Relaxed structures from a DFT study of P on S's site in CdS (P63mc)

They can include metastable forms and reference structures, such as a clean host or a free molecule. Learned potentials proposed many of the starting structures, and made any amorphous part.

A periodic cell (Cd24PS23, charge +4, atomic moments summing to 0.5 μB), relaxed in r2SCAN+rVV10:
48
Lattice="8.2872 0 -6.7361 -4.1436 7.1769 -6.7361 4.1436 7.1769 6.7361" pbc="T T T"
Cd 1.68 8.135 -10.003
S 4.102 4.76 -7.561
S 2.134 8.333 -7.584
S 6.23 8.393 -7.443
Cd 4.132 9.609 -6.803
Cd 2.048 5.934 -6.737
Cd 6.122 5.953 -6.729
Cd 8.298 9.598 -6.656
S -2.177 5.832 -4.27
S -0.47 9.718 -4.348
S 4.018 9.664 -4.285
S 4.118 2.446 -4.204
S 1.933 5.995 -4.209
S 5.985 6.09 -4.231
S 8.234 9.464 -4.153
S 6.216 13.105 -4.234
Cd -0.065 4.693 -3.428
Cd 6.05 8.493 -3.366
Cd 4.002 4.799 -3.342
Cd 2.326 8.224 -3.253
Cd 8.193 11.874 -3.32
Cd 4.132 11.985 -3.335
Cd 0.221 12.044 -3.197
Cd 7.966 5.378 -3.087
Cd 10.332 8.806 -3.07
Cd -1.752 7.848 -3.03
S 2.127 1.126 -0.879
S -0.097 4.824 -0.879
S 6.202 8.371 -0.861
S 4.106 4.802 -0.815
S 8.266 4.84 -0.757
S 2.034 8.416 -0.807
S -0.037 11.944 -0.775
S 4.139 11.938 -0.837
S 10.429 8.438 -0.628
Cd 4.201 2.379 -0.261
Cd 0.166 2.452 -0.19
Cd 2.002 6.005 -0.224
Cd 2.079 13.109 -0.054
Cd 6.144 6.022 0.005
Cd 10.365 6.007 -0.003
Cd 4.158 9.568 -0.024
Cd 8.229 9.571 0.006
P 1.724 3.293 2.169
S 1.958 5.36 2.414
S 6.241 6.011 2.507
S 4.102 9.478 2.506
Cd 6.197 8.389 3.326
